calcium scandium nitride (CaSc3N) (Pm-3m) | SCAN | density of states within about 0.2 eV of the Fermi energy: 1.343 states/eV per atom
CaAg5 intermetallic (F-43m) | PBEsol+D3(BJ) (remark: doubtful: it includes the strain energy of another functional's geometry) | formation energy from the elements: -0.11 eV/atom
CsCl-type IrAl, +0.75% biaxial strain in the (110) plane | r2SCAN | V/N: 13.5 Å³/atom
scandium indium aluminum nitride (ScIn2AlN4) (Cmmm), at 4.5 GPa | HSE06 | computed E_g^dir: 2.396 eV
Zn3CdO2S2 (C2), +2% biaxial strain in the (001) plane | GW (G0W0@HSE06) | computed VBM–CBM gap: 2.50 eV
NaSr2AcTeSe3 (Pm) | LDA | formation energy from the elements: -1.81 eV/atom
calcium aluminum oxide (CaAl2O4) (P2_1/m), +1.2% uniaxial strain along [100] | r2SCAN | E_strain: 1.835 meV atom⁻¹ | σ_uniaxial (tensile > 0): 4.713 GPa
LiNaSO4 (I-4) | PBEsol | V/N: 13.6 Å³/atom; vs experiment: LiNaSO4 (P31c): volume 11.83 Å³/atom (296 K, diffraction)